Q: What does derived from a search for surface states (r²SCAN+rVV10) give for CdZn2Te3 (cadmium zinc telluride) [Cc, monoclinic] (remark: may differ on a face or cut of like energy)?
A: The semilocal Eg(surface)/Eg(bulk) is 100 %.

Q: What does GW (G₀W₀@r²SCAN) give for silicon dicarbodiimide [Pn-3m, cubic]?
A: The theoretical energy band gap is 6.99 eV.

Q: What does r2SCAN meta-GGA give for intermetallic Zr2ReFe3 [R-3m, rhombohedral]?
A: The bulk modulus B0 is 159 GPa.

Task: estimate the DD-RSH-CAM with spin-orbit coupling result for strontium lanthanum aluminate [P2_12_12_1, orthorhombic].
Answer: theoretical DD-RSH-CAM Eg(min. direct) − Eg(fundamental) 0.00 eV

Task: estimate the r²SCAN+rVV10 result for zinc aluminate spinel.
Answer: net magnetization 0.00 μB/atom

Q: What does the study of doping limits (r²SCAN, against HSE06's band edges) give for AgZn2GaSe4 [I-42m]?
A: The n-type dopability limit below the conduction-band minimum (CBM) is 0.43 eV and the p-type doping limit above the VBM is 0.39 eV.

Q: What does r2SCAN meta-GGA give for the intermetallic Fe3Co4Al (113) surface [P4/mmm, tetragonal]?
A: The surface energy is 2.80 J m-2.

Task: estimate the HSE06 hybrid DFT result for inverse spinel magnesium orthostannate [Imma, orthorhombic].
Answer: theoretical energy band gap 4.48 eV

Q: What does HSE06 hybrid DFT give for SrTi(AsO4)2 [C2/m]?
A: The average volume per atom is 14.1 A^3/atom.

Task: estimate the r²SCAN+rVV10 result for GeP4Se8 [F-43m, cubic].
Answer: crystal density 4.48 g/cm3, energy above the convex hull of competing phases 131 meV per atom and cohesive energy 3.06 eV/atom

Q: What does r2SCAN meta-GGA give for SrZrNi2As2 [P63/mmc]?
A: The shear modulus is 52 GPa and the E is 133 GPa.

Task: estimate the r2SCAN meta-GGA result for V12RhGe3 (vanadium rhodium germanide) [Pmmm, orthorhombic].
Answer: bulk modulus B0 206 GPa

Q: What does DD-RSH-CAM with spin-orbit coupling give for NaGaP (sodium gallium phosphide) [C2/m, monoclinic]?
A: The theoretical DD-RSH-CAM Eg(min. direct) − Eg(fundamental) is 0.01 eV.

Q: What does PBEsol ΔSCF, scaled to measurement give for double perovskite Ba2O6SbY?
A: The est. first 4f-to-5d transition energy of Ce(III) in absorption is 3.32 eV.

Q: What does an optimally tuned hybrid (PBE-based) give for Cd2ZnSe3 (cadmium zinc selenide) [Imm2, orthorhombic]?
A: The short-range HFX fraction αSR (tuned) is 34.1 % and the mean-square spread of the Wannier orbital chosen for optimal tuning is 2.96 Å².

Task: estimate the r2SCAN meta-GGA result for Bi2Ga4O9 (bismuth gallium oxide) [P2_12_12, orthorhombic].
Answer: self-trapped hole (STH) binding energy 0.614 eV and depth of the in-gap state of the self-trapped hole 1.76 eV

Q: What does r2SCAN meta-GGA give for the (110) facet of TaNbO4 (tantalum niobium oxide) [I4_1/a, tetragonal]?
A: The surface energy is 1.32 J m-2.

Q: What does r²SCAN+rVV10 give for the (010) facet of Hg8Cd3MoTe12 (mercury cadmium molybdenum telluride) [P1, triclinic]?
A: The surface energy is 0.29 J m-2.

Task: estimate the r2SCAN meta-GGA result for SrAg2Al5 [Immm].
Answer: net magnetization 0.00 μB/atom

Task: estimate the RPBE result for the (101) surface of MnP-type WP [Pnma].
Answer: DFT (RPBE) adsorption energy for O* -0.71 eV, *CO adsorption energy ΔE from RPBE -1.57 eV and relative adsorption energy Ead(O) − Ead(CO) at the RPBE level 0.86 eV

Q: What does r2SCAN meta-GGA give for intermetallic ZrMoAl [Cmcm, orthorhombic]?
A: The net magnetization is 0.00 μB/atom.

Q: What does HSE06+TS give for Nb5Se2 (niobium selenide) [I4/mmm, tetragonal] (scheme: MBD-FI, parts: layers)?
A: The interlayer binding energy at the HSE06+TS level is 82.5 meV Å⁻².

Q: What does r²SCAN+rVV10 give for Ag2HgSiTe4 [I-4, tetragonal]?
A: The crystal density is 6.39 g/cm3, the energy above the convex hull of competing phases is 10 meV per atom and the cohesive energy is 2.84 eV/atom.

Q: What does r²SCAN+rVV10 give for Ga2SbTe3 [Immm, orthorhombic]?
A: The formation energy from the elements is -0.15 eV/atom.